Simulation summary

With LDA, we obtain for Sn4SSe2Te in Pm (in the Ge4SSe2Te lattice) (remark: doubtful) a density of states within about 0.2 eV of the Fermi energy of 0.081 states/eV per atom.

With PBEsol, we obtain for TiLuSeO6 in P312 (remark: doubtful: the average over energy may be far from the value at the Fermi level itself, and can even change the other way) a density of states within about 0.2 eV of the Fermi energy of 0.489 states/eV per atom.

Calculations on Al3Mg in Cmmm (biaxially strained by -3% in the (001) plane) with r²SCAN yield a density of states within about 0.2 eV of the Fermi energy of 0.346 states/eV per atom and a mean in-plane stress (negative in compression) of -4.928 GPa.

Calculations on Ti2CuAl in Pmmm with PBE yield a density of states within about 0.2 eV of the Fermi energy of 1.013 states/eV per atom.

With PBE, we obtain for Co2GeSi in P4/mmm (at 8 GPa) a density of states within about 0.2 eV of the Fermi energy of 0.544 states/eV per atom, an average band velocity magnitude at E_F of 3.662 10⁵ m/s, a spin polarization ratio near the Fermi energy of -2.73 % and a highest spin magnetic moment among all atomic sites of 0.450 Bohr magnetons.

Calculations on CaGe2 in P63mc with PBE yield a density of states within about 0.2 eV of the Fermi energy of 0.113 states/eV per atom.

With PBE, we obtain for Pt2Fe5Ru in Cmmm (+1.5% [100]/[010] shear strain) a density of states within about 0.2 eV of the Fermi energy of 1.357 states/eV per atom, a spin polarization ratio near the Fermi energy of -4.56 %, a highest spin magnetic moment among all atomic sites of 2.708 Bohr magnetons, an E(ε) − E(0) of 1.033 meV atom⁻¹ and a stress in shear of 1.664 GPa.

Calculations on Al8CrW in C2/m with PBEsol yield a density of states within about 0.2 eV of the Fermi energy of 0.433 states/eV per atom, a spin polarization ratio near the Fermi energy of 7.00 % and a highest spin magnetic moment among all atomic sites of 0.869 Bohr magnetons.

With r²SCAN, we obtain for Ga in Cmce (-2.4% uniaxial strain along [010]) a density of states within about 0.2 eV of the Fermi energy of 0.212 states/eV per atom.

With rev-vdW-DF2, we obtain for FeBr3 in R-3 (remark: not the ground state) a density of states within about 0.2 eV of the Fermi energy of 0.749 states/eV per atom, a spin polarization ratio near the Fermi energy of -5.63 % and a highest spin magnetic moment among all atomic sites of 3.693 Bohr magnetons. Experimentally, FeBr3 (R-3) has an ordered moment of 4.9 μB (single crystal, for Fe, 4.8 K, single-crystal neutron diffraction).

With AM05, we obtain for CuZrSi2 in P4/nmm a density of states within about 0.2 eV of the Fermi energy of 0.401 states/eV per atom.

With PBEsol, we obtain for fcc Ag (-3% [110] uniaxial strain) a density of states within about 0.2 eV of the Fermi energy of 0.261 states/eV per atom, an average band velocity magnitude at E_F of 14.19 10⁵ m/s and a tension-positive uniaxial stress of -4.116 GPa.

Calculations on Ru3Mo2 in P-3m1 (at 2.5 GPa) with r²SCAN yield a density of states within about 0.2 eV of the Fermi energy of 0.937 states/eV per atom.

With PBE, we obtain for a sheet of Ta3NbSe8 a density of states within about 0.2 eV of the Fermi energy of 0.407 states/eV per atom.

With PBE, we obtain for InSnO3Br in Pmmm (+2.4% biaxial strain in the (001) plane) (remark: doubtful) a density of states within about 0.2 eV of the Fermi energy of 0.187 states/eV per atom.

With PBEsol, we obtain for Zr5C2N3 in C2/m a density of states within about 0.2 eV of the Fermi energy of 0.275 states/eV per atom.